With GGA-PBEsol, we obtain for Ta3Nb3Pt2 [R32] a V/N of 16.9 Å^3/atom.

With BLYP, we obtain for Ca2IrPtSn4 [Amm2] a V/N of 24.9 Å^3/atom.

Calculations on Ru₇MnTa₄Hf₄ [P4̄3m] with GGA-PBEsol yield a V/N of 15.8 Å^3/atom.

Calculations on PbSn3Te2Se2 [Cmmm] with LDA yield a V/N of 28.5 Å^3/atom.

Calculations on GaInAg₂SeTe₃ [P1] with MACE-MPA-0 (machine-learned potential) yield a V/N of 31.8 Å^3/atom.

With GGA-PBEsol, we obtain for Zr₄C₂PSe [P6̄m2] a V/N of 15.7 Å^3/atom.

With rev-vdW-DF2, we obtain for TiTe₄ [P4/mcc] a V/N of 28.6 Å^3/atom.

Calculations on TiIr2Ga [I4/mmm] with GGA-PBEsol yield a V/N of 14.1 Å^3/atom.

Calculations on BiAuCs₂ [Cmcm] with PET-OMAD-S (machine-learned potential) yield a V/N of 41.8 Å^3/atom.

Calculations on AlTi₅ [Cmmm] with GGA-PBEsol (remark: doubtful: it relaxed to a cell whose proportions differ from the given one's by over 8%) yield a V/N of 16.3 Å^3/atom.

With EAM (force field), we obtain for Pt2AuAg3 [P-3m1] a V/N of 15.9 Å^3/atom.

Calculations on ZnAg₂Si₂ [C2/m] with HSE12 yield a V/N of 18.1 Å^3/atom.

With SOGGA, we obtain for Sn₃AlIr₂Cd₂ [Cm] a V/N of 19.4 Å^3/atom.

Calculations on Ge₂SnSiO₈ [P1̄] with GGA-PBEsol yield a V/N of 9.7 Å^3/atom.

Calculations on Al3Ga3PAs5 [R3] with GGA-PBEsol yield a V/N of 22.4 Å^3/atom.

Calculations on Ga₃Hf [Fmmm] with MACE-MPA-0 (machine-learned potential) yield a V/N of 17.1 Å^3/atom. In experiments on Ga3Hf (I4/mmm), the volume is 17.01 Å³/atom (diffraction).

With EAM (force field), we obtain for FeCo2Ni [R3m] a V/N of 11.2 Å^3/atom.

Calculations on ZrSc₂O [P6₃/mmc] with SevenNet-l3i5 (machine-learned potential) (remark: doubtful: it relaxed to a cell whose proportions differ from the given one's by over 8%) yield a V/N of 16.0 Å^3/atom.

With MACE-MPA-0 (machine-learned potential), we obtain for CrTiHfN3 [P3m1] (remark: not the ground state) a V/N of 9.8 Å^3/atom.

Calculations on TiBa₆O₈ [Fm3̄m] with rigid-ion Morse (force field) yield a V/N of 20.5 Å^3/atom.

With r²SCAN, we obtain for Sn₃GaPd₂Sc₆ [I4mm] a V/N of 20.5 Å^3/atom.

Calculations on WMo₃Zr₂O₁₆ [P1] with GGA-PBEsol yield a V/N of 12.9 Å^3/atom.

Calculations on Ir7NiSnGe3 [Cm] with r²SCAN yield a V/N of 14.6 Å^3/atom.

Calculations on Co₅Mn₃ [Pmm2] with MEAM (force field) yield a V/N of 11.4 Å^3/atom.

With MACE-MPA-0 (machine-learned potential), we obtain for Cu3PS2Se2 [Fmm2] a V/N of 19.3 Å^3/atom.

With r²SCAN, we obtain for CdK₂GeSe₄ [I4̄2m] a V/N of 27.8 Å^3/atom.

With r²SCAN, we obtain for Sr₂Te₃Se [P1] a V/N of 35.1 Å^3/atom.

Calculations on BSi₂As [I4̄2d] with GGA-PBEsol yield a V/N of 16.2 Å^3/atom.

Calculations on Co₃Si [I4/mmm] with PET-OMat-S (machine-learned potential) yield a V/N of 10.6 Å^3/atom.

Calculations on CdMg₃Se₄ [P4̄3m] with PET-MAD-S 1.6 (machine-learned potential) yield a V/N of 26.9 Å^3/atom.

Calculations on Ag₄CuNiIr [Cm] with r²SCAN yield a V/N of 14.9 Å^3/atom.

Calculations on SnPbSe₂ [P4/nmm] with GGA-PBEsol yield a V/N of 27.3 Å^3/atom.